crystal & space group & method & remark & volume per atom [Å³/atom] & measured \\
\hline
In2PN & P-4m2 & AM05 & - & 20.5 & - \\
Ge2 Hf1 & Cmcm, No. 63 & DFT (LDA) & - & 17.0 & volume = 18.03 Å³/atom (diffraction) \\
Se & P3_121, No. 152 & PET-OMat-S+D3(BJ) (machine-learned potential) & - & 25.3 & volume = 26.10 Å³/atom (diffraction) \\
Ga1 Lu1 O3 & R3c, No. 161 & DFT-PBEsol & - & 11.3 & - \\
ThPtPb & P-62m & SevenNet-0 (machine-learned potential) & doubtful: it relaxed to a cell whose proportions differ from the given one's by over 8% & 24.6 & - \\
Al1 Re3 & Fm-3m, No. 225 & DFT-PBE & - & 14.6 & - \\
Cd2 Hg3 Mg2 Te8 Zn1 & Cm, No. 8 & DFT-r2SCAN & - & 34.1 & - \\
Al1 Ga1 In1 O6 Sc1 & R3, No. 146 & SevenNet-l3i5 (machine-learned potential) & - & 10.9 & - \\
ilmenite-type ZnSnO3 & - & DFT-PBE & - & 12.0 & - \\
CsInF3 & Fm-3m & PBEsol+D3(BJ) & - & 19.8 & - \\
α-PbO2-type GeO2 & Pbcn & MACE-MPA-0+D3(BJ) (machine-learned potential) & - & 9.4 & GeO2 (P42/mnm): volume = 9.23 Å³/atom (diffraction) \\
Cd2 Pb2 S3 Se1 & I4/mmm, No. 139 & DFT (LDA) & - & 22.7 & - \\
Cu3SbSe4 & Fmm2 & DFT-PBEsol & - & 22.2 & Cu3SbSe4 (I-42m): volume = 22.59 Å³/atom (diffraction) \\
rock-salt MgS & Fm-3m, No. 225 & PET-OMAD-S (machine-learned potential) & - & 17.4 & volume = 17.61 Å³/atom (diffraction) \\
hexagonal diamond Si & P6_3/mmc, No. 194 & DFT (LDA) & - & 19.7 & Si (Fd-3m): volume = 20.02 Å³/atom (298 K, diffraction) \\
CdI2-type FeBr2 & P-3m1 & rev-vdW-DF2 & - & 24.2 & volume = 25.63 Å³/atom (293 K, diffraction) \\
Pb3 S5 Sn2 & C2/m, No. 12 & PET-OMat-S (machine-learned potential) & - & 26.2 & - \\
La1 Na1 O12 Pb1 Sr1 Ti4 & P-42m, No. 111 & r2SCAN+rVV10 & - & 11.7 & - \\
C3 Nb1 Ta2 & C2/m, No. 12 & PET-OMAD-S (machine-learned potential) & - & 11.0 & - \\
Ga1 Sb1 Se2 Te1 & Pm, No. 6 & PBE+D3(BJ) & - & 25.2 & - \\
C5 Ge1 Pb1 Si5 & Cm, No. 8 & DFT-PBEsol & - & 12.9 & - \\
As1 Ga3 Sb2 & P3m1, No. 156 & DFT-PBEsol & - & 26.6 & - \\
C1 Si4 Sn3 & Pmm2, No. 25 & DFT-PBE & - & 22.4 & - \\
Ni1 Pd1 Si2 & Pmc2_1, No. 26 & MACE-MPA-0 (machine-learned potential) & - & 13.4 & - \\
Hg3 S3 Se1 Zn1 & Pm, No. 6 & DFT (LDA) & - & 23.9 & - \\
tetragonal SnO & - & optB88-vdW & - & 19.2 & volume = 17.48 Å³/atom (diffraction) \\
SnSiGe2 & R3m & DFT-PBEsol & - & 24.8 & - \\
Al1 Ru3 Ti2 & P-3m1, No. 164 & PET-OMat-S (machine-learned potential) & - & 14.2 & - \\
CsK3 & P4/mmm & PBE+D3(BJ) & - & 78.8 & - \\
LiBa3N & P63/mmc & SevenNet-0 (machine-learned potential) & - & 41.3 & - \\
fluorite-type PtAl2 & - & DFT-PBEsol & - & 17.0 & volume = 17.20 Å³/atom (diffraction) \\
Fe1 Ni1 Si2 & P2_1, No. 4 & DFT-PBE & - & 11.1 & - \\